[HSE06@PBE] In2GaP3 [Imm2, orthorhombic]: computed VBM–CBM gap = 1.5 eV
[r2SCAN meta-GGA] ordered Sb2Se1.5Te1.5, Cl_Te center (site 3 of 3) in a sheet, 1 in 6: lattice parameter a = 4.132 Å, b lattice parameter = 7.351 Å, vertical distance between the top and bottom atoms = 7.084 Å, per-atom area change ΔA/A0 = 1.158 %
[DFT (PBEsol)] MgO (magnesium oxide), (0 0 1) surface, 12.6 Å film: computed VBM–CBM gap = 3.7 eV; vs expt.: bulk MgO (Fm-3m): band gap = 7.8 eV (direct)
[HSEsol] wurtzite BP [P63mc], (10-10) surface, 8.3 Å film: computed VBM–CBM gap = 1.4 eV; vs expt.: bulk BP (F-43m): band gap = 2.0 eV (300 K)
[DFT (PBEsol)] Ga3PAs2 [Imm2, orthorhombic], (0 1 0) surface, 11.8 Å film: surface energy σ = 0.7 J/m²
[SCAN] LaLuO3 (lanthanum lutetium oxide), (11-20) surface slab, about 8 Å thick (on the ordered crystal's own axes), with Al for the outermost La: electron affinity = 2.9 eV
[DFT-LDA] In2Ga2Se3Te [P3m1, trigonal], Sb_Se center (site 1 of 3), 1 in 12: computed ε(lowest unoccupied) − ε(highest occupied) = 0.000 eV
[DFT (PBE)] Ga3Al2AsSb4 [Imm2, orthorhombic], (1 0 0) surface, 8.6 Å film (remark: doubtful: it includes the strain energy of another functional's geometry): surface energy σ = 0.5 J/m²
[SevenNet-l3i5 (machine-learned potential)] Nb2W2Mo [C2/m, monoclinic]: volume = 17 Å3/atom
[HSE06@PBE] monoclinic sodium hydroxide, (0 1 0) surface, 15.2 Å film: computed direct band gap = 4.260 eV
[PBE+D3] Si2CGe [R3m, rhombohedral]: N(E) within ~0.2 eV of EF = 0.099 states/eV per atom
[AM05] PdAg2 [Immm], (001) surface, 13.0 Å film: work function Φ = 4.3 eV
[DFT (PBEsol)] FeCo2Ni3 [C2/m]: minimum atomic pair distance r_min = 2.442 Å
[HSE06@PBE] α-lithium aluminum oxide [R-3m, rhombohedral], (11-20) surface, 7.1 Å film: ionization potential (IP) = 7.0 eV
[DFT (PBEsol)] SnSi5Ge6 [P3m1, trigonal], neutral V_Ge center (site 5 of 6), 48-atom cell (remark: doubtful: the moment doesn't fit the electron count, so bands are partly filled on this k-mesh): total spin moment ms of the cell = 1.121 Bohr magnetons, largest single-site spin moment (m_max) = 0.089 Bohr magnetons
[WC] TiWRh2 [P4/mmm, tetragonal], (1 1 0) surface, 9.8 Å film: N(E) within ~0.2 eV of EF = 1.065 states/eV per atom
[MACE-MPA-0 (machine-learned potential)] MgNi2Ga [Fm-3m, cubic], (1 1 0) surface, 6.2 Å film: surface energy σ = 1.2 J/m²
[PBEsol+D3(BJ)] β-Si3N4 [P63/m]: computed VBM–CBM gap = 4.1 eV; vs expt.: Si3N4 (amorphous): band gap = 5.0 eV (stoichiometric)
[WC] Mn (manganese) [Fm-3m, cubic] (remark: doubtful): N(E) within ~0.4 eV of EF = 1.434 states/eV per atom
[HSE06@PBE] ordered GaP0.4As0.6 [Imm2, orthorhombic], (1 0 0) surface, 7.9 Å film (remark: doubtful: the k-points may have missed a band edge, or a crossing of bands): computed direct band gap = 1.775 eV; vs expt.: bulk GaP0.4As0.6 (alloy, F-43m): band gap = 1.91 eV (300 K)
[MACE-MPA-0 (machine-learned potential)] Cd3SeTe2 [I-4m2, tetragonal], (1 0 0) surface, 6.7 Å film: surface energy σ = 0.2 J/m²
[PW91] In2GaPAs2 [Imm2, orthorhombic] (remark: doubtful: it includes the strain energy of another functional's geometry): enthalpy of formation = -0.3 eV/atom
[r2SCAN+D3(BJ)] LiTi2O4 [Imm2, orthorhombic], (0 1 0) surface, 8.0 Å film (remark: doubtful: it includes the strain energy of another functional's geometry): surface energy σ = 1.1 J/m²
[DFT (PBEsol)] CuSe2 (copper diselenide) [Pnnm, orthorhombic], neutral V_Cu center, 24-atom cell: mean radial displacement of the defect's first coordination shell (positive outward) = -0.024 Å, largest atomic shift in the host crystal = 0.084 Å
[DFT-LDA] GaAlNAs [P3m1, trigonal], (11-20) surface, 3.5 Å film (remark: doubtful: it includes the strain energy of another functional's geometry): surface energy σ = 0.3 J/m²
[PBE+D3(BJ)] W2MoReS8 [Pmm2, orthorhombic]: volume = 17 Å3/atom
[DFT (PBE)] Pb3S2Se [P-1, triclinic], P_S center (site 3 of 3), 1 in 12 (remark: doubtful: it includes the strain energy of another functional's geometry): substitutional energy = 1.7 eV
[MACE-MPA-0 (machine-learned potential)] ordered Si0.125Ge0.875 [Amm2, orthorhombic], neutral Si_Ge center (site 2 of 5), 32-atom cell, Si-rich: ΔEf = 0.1 eV
[rev-vdW-DF2] CrCl3 (chromium(III) chloride) [P3212, trigonal], 2D form, 2 layers: cleavage energy = 0.2 J/m²
[DFT (PBEsol)] wurtzite Si0.5Ge0.5 [P63mc, hexagonal], (10-10) surface, 6.8 Å film, hydrogen-capped: electron affinity = 3.5 eV
[PBE+D3(BJ)] AlIn2Ga9Se12 [P31m, trigonal]: volume = 26 Å3/atom
[DFT (PBEsol)] InAl2P3 [Imm2], neutral P vacancy (next to 2 Al and 2 In), 30-atom cell: total spin moment ms of the cell = 0.998 Bohr magnetons, largest single-site spin moment (m_max) = 0.049 Bohr magnetons